At the AMSET without the carriers' screening of phonons (r2SCAN's bands fitted to HSE06's, with spin-orbit coupling) level, HgSe4 [P3121, no. 152] (temperature: 600, bands: hse06, carriers: electrons, doping: 19) shows an AMSET electron drift mobility at T = 600 K of 9 cm² V⁻¹ s⁻¹, an electron mobility μ_e at 600 K along the second-highest-mobility axis (AMSET) of 8 cm² V⁻¹ s⁻¹, a relative contribution of polar optical phonons to electron scattering in the pure crystal at 600 K of 86 %, an inverse electron lifetime due to polar phonons in the impurity-free crystal at 600 K of 141.8 per ps, a μ_e (n = 10¹⁹ cm⁻³, 600 K, AMSET) of 8 cm² V⁻¹ s⁻¹ and an electrical conductivity at an electron concentration of 10¹⁹ cm⁻³ and 600 K (AMSET) of 13 S/cm.
At the harmonic phonons in HSE06 (as a correction to r2SCAN's) level, La2ZnSnO6 [P21/c] (element: Sn) shows a lowest zone-center optical phonon frequency (HSE06, imaginary shown as negative) of 80 cm-1, a HSE06 highest zone-center phonon frequency without the non-analytical correction of 648 cm-1, a lowest phonon frequency at cell-doubling wavevectors (HSE06, negative if imaginary) of 61 cm-1, a wavenumber of the largest imaginary mode at the HSE06 level (written as negative, 0 if absent) of 0 cm-1, a highest phonon wavenumber from the HSE06 hybrid functional of 648 cm-1 and an average vibrational frequency calculated with the HSE06 hybrid functional of 297 cm-1.
At the r²SCAN level, the (110) surface of TlAuGeTe3 [Cmcm] shows a specific surface energy of 0.18 J/m2.
According to optB86b-vdW, Te3Y2 [P-4m2, no. 115] has a density of 6.01 g/cm³, an E_hull (compound itself excluded from the hull) of 17 meV per atom and a density of states at the Fermi level of 0.03 per eV per atom.
At the r²SCAN level, BaCo3Sb4Ti2V [R3m, no. 160] shows a G of 52 GPa and a tensile modulus of 131 GPa.
According to HSE, InAl11O17 [P63/mmc] has a volume per atom of 10.7 Å³/atom.
In experiments on Ag2BaGeS4 (I-42m), the density is 4.898 g/cm³ (tetragonal, calculated from X-ray cell). At the r²SCAN level, Ag2BaGeS4 [I-42m, no. 121] shows a density of 4.85 g/cm³, an E_hull (compound itself excluded from the hull) of -33 meV per atom and an E_coh of 3.87 eV per atom.
At the r²SCAN level, the (011) surface of NaBa3O2 [Pmmn] shows a specific surface energy of 0.25 J/m2.
At the r²SCAN level, a (20-1)-oriented BC14NSi16 surface [P1, no. 1] (remark: may be polar) shows a specific surface energy of 3.68 J/m2.
According to r2SCAN+rVV10, Mg3O4Zn [Pm-3m, no. 221] has a maximum M_2 (longitudinal acoustic mode) of 0.71 10⁻¹⁵ s³/kg, a max. Brillouin FOM (n⁷p²/ρv) of 6.7 10⁻⁹ m² s/kg, a pressure coefficient of the mean refractive index of -1.96 10⁻³ per GPa and a maximum stress-optic coefficient of 2.48 per TPa.
According to Boltzmann equation in r2SCAN+rVV10, STe8 [C2, no. 5] (temperature: 300) has a r2SCAN BTE lattice thermal conductivity at 300 K, averaged over x, y and z of 1.11 W/m·K, a κ_lat along the lowest-conductivity axis (T = 300 K, BTE, r²SCAN) of 0.83 W/m·K, a max-to-min anisotropy ratio of the phonon thermal conductivity at 300 K from r²SCAN BTE calculations of 1.80, an average relative linewidth ⟨Γ/ω⟩ at 300 K from the r2SCAN phonon Boltzmann equation of 2.37 % and a r2SCAN BTE coherent share of κ_lat at 300 K of 8.63 %.
According to r²SCAN, a (111)-oriented FeIr5 surface [Cmmm, no. 65] has a work function Φ of 4.92 eV.
At the an optimally tuned hybrid (PBE-based) level, F2N3Ru [P-1, no. 2] shows an optimally tuned α_SR of 23.2 % and a spread of the Wannier function used for tuning of 2.26 Å².
At the r²SCAN level, CsIO3 [Pmn21] shows a G of 15 GPa and a tensile modulus of 36 GPa.
At the r²SCAN level, the (001) surface of ScAsS [Pnma] shows a specific surface energy of 0.48 J/m2.
At the r²SCAN level, Fe2Ir [Cmcm, no. 63] shows a maximum local magnetic moment of 3.21 μ_B, a magnetisation μ_0M of 2.09 T, a magnitude of the spin polarization at the Fermi level of 31 % and an energy advantage of parallel spin alignment over the best alternative arrangement of 76 meV per magnetic atom.
According to r²SCAN, BrClLiNa [R3m, no. 160] has a bulk modulus of 19 GPa.
At the HSE level, B2O9Te2 [P2/c, no. 13] shows a magnetization M of 0.00 μ_B/atom.
Experiment gives O4VY (I41/amd) a band gap of 3.8 eV (zircon, single crystal, optical absorption and reflectance). At the r²SCAN level, wakefieldite (O4VY) shows a calculated E_g of 3.33 eV.
At the r2SCAN0 level, B2O4Sr [Pbcn, no. 60] shows a magnetization M of 0.00 μ_B/atom.
According to HSE, O3-NaScO2 [R-3m] (temperature: 300) has a lattice part of the thermal conductivity parallel to c at 300 K (Boltzmann transport theory, HSE06 hybrid DFT) of 6.58 W/m·K.
At the r²SCAN level, a (100)-oriented half-Heusler CuMgSn surface shows a work function Φ of 4.06 eV.
At the r²SCAN level, Sc4ZrP5 [Immm] shows a density of 3.79 g/cm³, an E_hull (compound itself excluded from the hull) of 2 meV per atom, an E_coh of 5.55 eV per atom and a density of states at the Fermi level of 0.19 per eV per atom.
At the GGA-PBEsol level, Pt4Zn3Ga [Pmmm] shows a ρ(300 K) with SOC for 8 nm × 8 nm wire of 14.0 uOhm cm.
According to r²SCAN, Ir2MgO6 [P321, no. 150] has a volume per atom of 10.2 Å³/atom.
According to r2SCAN+rVV10, Bi4FO11Rb4 [P4/mmm, no. 123] has a bulk modulus of 110 GPa.
At the r²SCAN level, a (20-3)-oriented Cl3Cu5S2 surface [Cm, no. 8] shows a specific surface energy of 0.27 J/m2.
At the r2SCAN+U level, O3TiTl2 [Pnma, no. 62] shows an E_f of -2.04 eV per atom.
According to r2SCAN+rVV10 with the gap of HSE06, with independent particles, As2O2S [P1, no. 1] has a thin-film extinction coefficient (k) at λ = 193 nm of 1.19 and a Re(ñ) of the film at 193 nm of 2.20.
According to perturbation theory (r2SCAN), I2Zr [R-3m, no. 166] (temperature: 600, bands: hse06, carriers: electrons, doping: 19) has an ε_∞ used in AMSET of 11.4.
At the r²SCAN level, AlCsHg2Se4 [P3121, no. 152] shows a density of 5.68 g/cm³, an E_hull (compound itself excluded from the hull) of 23 meV per atom and an E_coh of 2.72 eV per atom.
According to the Boltzmann equation for a metal (on r2SCAN's electron-phonon coupling, with PBEsol's spin-orbit correction), Y4NiAu3 [Pmm2] has a conduction-electron mean free path at 300 K calculated with r2SCAN plus any correction for spin-orbit interaction of 6.2 nm, a phonon-limited electrical resistivity at 300 K (r2SCAN, including any spin-orbit correction) of 31.34 uOhm cm, an electrical resistivity of a square nanowire 8 nm wide at 300 K (r2SCAN, with any SOC correction) of 34.5 uOhm cm, a τ_Drude (300 K, r2SCAN, SOC-corrected where applicable) of 12.1 fs, a ratio of the resistivity along the least conductive direction to that along the most conductive of 2.70 and an intrinsic (phonon-limited) resistivity along the easy transport direction at 300 K of 24.32 uOhm cm.